At the DFT (r2SCAN) level, Mg2As2O7 in P2_1/c shows an average volume per atom of 12.1 Å^3/atom. In the lab, Mg2As2O7 (C2/m) shows a volume of 11.77 Å³/atom (diffraction).

At the HSE06+D3 level, 10H-SiC in P3m1 shows an average volume per atom of 10.1 Å^3/atom. In the lab, it shows a volume of 10.34 Å³/atom (diffraction).

According to r²SCAN+rVV10, VMnP in P4/nmm has an average volume per atom of 12.1 Å^3/atom.

According to DFT (r2SCAN), ScBiO3 in R3c has an average volume per atom of 13.8 Å^3/atom. In experiments on ScBiO3 (C2), the volume is 13.73 Å³/atom (diffraction).

According to DFT (r2SCAN), CaBe2Ge2-type Co2ThP2 has an average volume per atom of 14.7 Å^3/atom.

At the DFT (r2SCAN) level, IrPrSi in I4_1md shows an average volume per atom of 21.3 Å^3/atom.

According to DFT (r2SCAN), Ga3Ni5Ba in P4/mbm has an average volume per atom of 16.0 Å^3/atom.

According to DFT (r2SCAN), columbite-type Nb2MgO6 has an average volume per atom of 11.3 Å^3/atom. In the lab, it shows a volume of 11.31 Å³/atom (diffraction).

At the r²SCAN+rVV10 level, CdLu2Se4 in Pnma shows an average volume per atom of 26.7 Å^3/atom.

At the DFT (r2SCAN) level, HgCaO2 in R-3m shows an average volume per atom of 17.2 Å^3/atom.

At the SCAN level, Mg2SrN2 in P-3m1 shows an average volume per atom of 14.2 Å^3/atom.

At the HSE06+D3 level, GaAuS2 in Ibam shows an average volume per atom of 20.7 Å^3/atom.